Calculated properties

SrCrSi3O9 [Cc] | DFT (r2SCAN) | total magnetic moment per atom 0.1 μ_B/atom
grattarolaite (Fe3PO7) [R3m], -0.75% equibiaxial strain in (0001) | DFT-PBE (remark: not the ground state) | total magnetic moment per atom 1.4 μ_B/atom
Fe3Co2Mn [P-3m1] | DFT (LDA) | total magnetic moment per atom 1.8 μ_B/atom
BaCoNiAs2 [I-4m2] | DFT (LDA) (remark: doubtful) | total magnetic moment per atom 0.1 μ_B/atom
Os2NiO6 [R-3m] | DFT (r2SCAN) | total magnetic moment per atom 0.1 μ_B/atom
AgNiGaF6 [P-31c] | PBE+U | total magnetic moment per atom 0.2 μ_B/atom
Fe3Ni3P2 [C2] | DFT-PBE | total magnetic moment per atom 0.8 μ_B/atom
LaMn4Zn8 [I4/mmm], on the lattice of LaMn4Al8 | PW91 | total magnetic moment per atom 0.8 μ_B/atom
Cr2HfZrN4 [Cmmm], -4.5% equibiaxial strain in (001) | DFT-PBE | total magnetic moment per atom 0.7 μ_B/atom
Co3SSe2 [P4/nmm], on the lattice of Fe3SSe2 | DFT (LDA) | total magnetic moment per atom 0.0 μ_B/atom
FePb2TaO6 [Fm-3m] | DFT-PBE (remark: not the ground state) | total magnetic moment per atom 0.5 μ_B/atom
CrVO4 [I41md], +2.25% shear strain between [100] and [001] | revTPSS | total magnetic moment per atom 0.5 μ_B/atom
Fe2Co2N [P4/mmm], +0.8% biaxial strain in the (001) plane | DFT (r2SCAN) | total magnetic moment per atom 1.8 μ_B/atom
MnFe3B4 [Pm], +2% equibiaxial strain in (001) | DFT-PBE | total magnetic moment per atom 0.7 μ_B/atom
CuAu-type NiPt | rSCAN | total magnetic moment per atom 0.6 μ_B/atom [lab value: Ni0.5Pt0.5 (alloy, Fm-3m): saturation moment per atom = 0.22 μB (average moment per atom)]
Gd2TiO2S3 [Pbam] | PBE+U | total magnetic moment per atom 0.0 μ_B/atom